Simulation summary

| crystal | symmetry | system | method | remark | result | measured |
|---|---|---|---|---|---|---|
| Ba2LaCu2TaO8 | P4/mmm | - | MACE-MPA-0 (machine-learned potential) | - | atomic volume 14.1 Å^3/atom | volume 13.55 Å³/atom (diffraction) |
| Pd | Fm-3m | - | DFT-r2SCAN | - | unit cell dimension a 3.912 angstrom; calculated density 11.81 g/cm³; average nearest-neighbor distance 2.766 angstrom; shortest Pd–X distance (X in the first shell) 2.766 angstrom; distance from palladium to the furthest atom in its first coordination sphere 2.766 angstrom | a = 3.891 Å, density 12.02 g/cm³ (cubic, 293 K) |
| Au2CdSiSe4 | No. 82 | - | PBE+D3(BJ) | - | atomic volume 25.2 Å^3/atom | - |
| ZrMo3Fe3Sn6 | No. 35 | in the ZrMo3Fe3Ge6 lattice | DFT-PBE | - | near-Fermi-level density of states (DOS, window half-width ≈ 0.4 eV) 0.640 states/eV per atom; spin polarization near the Fermi level -22.31 %; largest local magnetic moment (spin contribution) 2.015 Bohr magnetons | - |
| AlSn | P-6m2 | - | PBE+D3(BJ) | doubtful | E − E(C2/m) 78.20 meV/atom | - |
| ZrSi2GeO8 | No. 2 | - | DFT-r2SCAN | - | heat of formation -2.74 eV atom⁻¹ | - |
| PtPdGe2 | Pmc21 | - | SevenNet-l3i5 (machine-learned potential) | - | G_H 24.78 GPa; VRH Young's modulus 69.60 GPa | - |
| SiO2 | Ima2 | +1.6% biaxial strain in the (001) plane, other dimensions held | DFT-PBE | doubtful | hole effective mass (harmonic mean over directions) 4.856 m_e | - |
| GaSc2Al3N6 | No. 38 | - | DFT-r2SCAN | - | CBM effective mass 0.44 m_e | - |
| VSSe | No. 156 | in the MoSSe lattice | PBE+D3(BJ) | - | computed band-gap energy 0.00 eV | - |
| HfVMoC2 | No. 160 | in the TiVMoC2 lattice | DFT-PBE | - | computed band-gap energy 0.00 eV | - |
| Co3ZnF8 | No. 10 | under uniaxial strain of +3% in the [010] direction | HSE03 | - | largest local magnetic moment (spin contribution) 2.797 Bohr magnetons | - |